Simulation summary

Ga2Ir2K (I4/mmm)
functional: r2SCAN
magnetization M: 0.00 μ_B/atom

NiHfSi (P-62m)
functional: r2SCAN
ΔEf: -0.84 eV/atom

MnLiF4 (P1), gap: HSE06, wavelength: 589, thickness: 500
functional: r2SCAN+U with independent particles and HSE06's gap
ε∞ (IPA): 1.80

Ti2N2ICl (P21/m)
functional: rev-vdW-DF2
ΔEf: -1.48 eV/atom

Co4Fe9Si3 (Fm-3m)
functional: r2SCAN
density: 7.71 g/cm³
total DOS at the Fermi energy: 0.49 per eV per atom

Ti2HfO6 (C2/m)
functional: r2SCANh
computed bandgap: 3.88 eV

ZnMg2N2 (R-3m)
functional: HSE06
ΔEf: -0.51 eV/atom

RbNaMn2P2 (P4/nmm)
functional: r2SCAN
magnetization M: 0.00 μ_B/atom

GaMn2Sc (Pmmn)
functional: r2SCAN
density: 5.83 g/cm³
cohesive energy of the solid: 3.55 eV/atom
total DOS at the Fermi energy: 0.56 per eV per atom

RbFeZnAs2 (P42/mmc)
functional: r2SCAN linear response
magnon bandwidth from linear-response theory: 184 meV
Curie-Weiss temperature from linear response: -1051 K
spin-wave velocity (linear response): 75.7 km s⁻¹

AlHTe (P213)
functional: HSE06
computed minimum vertical gap between the valence and conduction bands: 3.94 eV

PdTlCsF6 (F-43m)
functional: r2SCAN+rVV10
ΔEf: -2.09 eV/atom

RhTh (Cmcm)
functional: r2SCAN
magnetization M: 0.00 μ_B/atom

Mg2NiPt (I4/mmm)
functional: r2SCAN
magnetization M: 0.00 μ_B/atom

KLi2Sb (Fm-3m)
functional: r2SCAN
V/N: 23.3 Å^3/atom

Mn3Cu2O8 (C2/m)
functional: PBE
density: 5.22 g/cm³
E_hull (compound itself excluded from the hull): 18 meV/atom
cohesive energy of the solid: 4.68 eV/atom
total DOS at the Fermi energy: 0.48 per eV per atom
experiment: density = 5.23 g/cm³ (monoclinic, single crystal, directly measured density, not X-ray)

BeMgH4 (I41/amd)
functional: r2SCAN
density: 1.26 g/cm³
E_hull (compound itself excluded from the hull): 6 meV/atom
cohesive energy of the solid: 2.65 eV/atom

SnPb2F6 (Fmm2)
functional: r2SCAN
magnetization M: 0.00 μ_B/atom

Hg2Ag2RaS4 (P4/nbm)
functional: r2SCAN+rVV10
ΔEf: -0.66 eV/atom

Al2AcSi2 (I4/mmm)
functional: r2SCAN
density: 5.40 g/cm³
E_hull (compound itself excluded from the hull): 45 meV/atom
cohesive energy of the solid: 4.37 eV/atom
total DOS at the Fermi energy: 0.37 per eV per atom

NaSrOsTcO6 (P21)
functional: r2SCAN
density: 6.99 g/cm³
E_hull (compound itself excluded from the hull): 7 meV/atom
cohesive energy of the solid: 5.36 eV/atom

PtNiHf2 (P21/m)
functional: r2SCAN
magnetization M: 0.00 μ_B/atom

SnCdTl2Te4 (I-42m)
functional: PBE
magnetization M: 0.00 μ_B/atom

GaI3O9 (P63)
functional: r2SCAN
computed bandgap: 3.96 eV
experiment: band gap = 3.94 eV (powder, optical measurement)